{"compound": "BaPbZr2O6", "space_group": "No. 8", "method": "PBEsol", "atomic volume [A^3/atom]": 14.6}
{"compound": "PdNi", "space_group": "No. 187", "method": "AM05", "atomic volume [A^3/atom]": 12.7}
{"compound": "PbSi5N8", "space_group": "R-3m", "system": "+4.5% biaxial strain in the (0001) plane", "method": "GFN1-xTB (tight binding)", "atomic volume [A^3/atom]": 10.4}
{"compound": "ordered HgS0.8Te0.2", "space_group": "No. 119", "method": "PET-OMat-S (machine-learned potential)", "atomic volume [A^3/atom]": 28.8}
{"compound": "Al3PAsSb", "space_group": "No. 156", "method": "r2SCAN", "atomic volume [A^3/atom]": 24.1}
{"compound": "B4NPAs2", "space_group": "No. 25", "method": "GFN1-xTB (tight binding)", "atomic volume [A^3/atom]": 14.5}
{"compound": "WRu", "space_group": "No. 123", "method": "RPBE", "atomic volume [A^3/atom]": 15.3}
{"compound": "rhodochrosite (MnCO3)", "method": "r2SCAN", "atomic volume [A^3/atom]": 10.2, "expt.": "volume 10.29 Å³/atom (295 K, diffraction)"}
{"compound": "IrNi2CuAl2", "space_group": "P-4m2", "method": "PBEsol", "atomic volume [A^3/atom]": 14.9}
{"compound": "MnCo3", "space_group": "P4/mmm", "system": "+2% biaxial strain in the (001) plane", "method": "MEAM (force field)", "atomic volume [A^3/atom]": 11.3}
{"compound": "ordered W0.5Mo0.5", "space_group": "No. 38", "system": "-1.5% uniaxial strain along [010]", "method": "PET-OMat-S (machine-learned potential)", "atomic volume [A^3/atom]": 15.9}
{"compound": "Co2Au", "space_group": "No. 194", "system": "at 6 GPa", "method": "PBEsol", "atomic volume [A^3/atom]": 12.6}
{"compound": "ZrSiC2", "space_group": "No. 156", "system": "P3m1 order with 38% unlike pairs", "method": "MACE-MPA-0 (machine-learned potential)", "atomic volume [A^3/atom]": 13.6}
{"compound": "Cd3STe2", "space_group": "No. 119", "system": "-1% biaxial strain in the (100) plane", "method": "Stillinger-Weber (force field)", "atomic volume [A^3/atom]": 30.4}
{"compound": "H2Sb2ZrO6", "space_group": "P-3m1", "method": "MACE-MPA-0+D3(BJ) (machine-learned potential)", "atomic volume [A^3/atom]": 15.1}
{"compound": "Ca3In", "space_group": "Fm-3m", "system": "-1% biaxial strain in the (001) plane", "method": "WC", "atomic volume [A^3/atom]": 30.8}
{"compound": "CuCrS2", "space_group": "No. 160", "system": "+2% biaxial strain in the (0001) plane", "method": "MACE-MPA-0 (machine-learned potential)", "atomic volume [A^3/atom]": 17.1, "expt.": "unstrained CuCrS2 (R3m): volume 16.35 Å³/atom (300 K, diffraction)"}
{"compound": "PbZrO3", "space_group": "No. 62", "system": "+2% uniaxial strain along [010]", "method": "PET-OMat-S+D3(BJ) (machine-learned potential)", "atomic volume [A^3/atom]": 14.3, "expt.": "unstrained PbZrO3 (Pbam): volume 14.25 Å³/atom (300 K, diffraction)"}
{"compound": "ordered Ta0.8Nb0.2C", "space_group": "No. 166", "method": "PBE", "atomic volume [A^3/atom]": 11.2}
{"compound": "h-BN", "space_group": "P63/mmc", "method": "LDA", "atomic volume [A^3/atom]": 8.5, "expt.": "volume 9.04 Å³/atom (diffraction)"}
{"compound": "GeZr2O6", "space_group": "Immm", "system": "at 4 GPa", "method": "PBEsol", "atomic volume [A^3/atom]": 10.1}
{"compound": "NiPb3P4", "space_group": "No. 121", "system": "at 4 GPa", "method": "PBE", "atomic volume [A^3/atom]": 24.5}
{"compound": "SnGeSi2O8", "space_group": "No. 47", "system": "+2% biaxial strain in the (001) plane", "method": "PBEsol", "atomic volume [A^3/atom]": 9.7}
{"compound": "fcc In", "method": "LDA", "atomic volume [A^3/atom]": 24.9, "expt.": "In (I4/mmm): volume 26.14 Å³/atom (diffraction)"}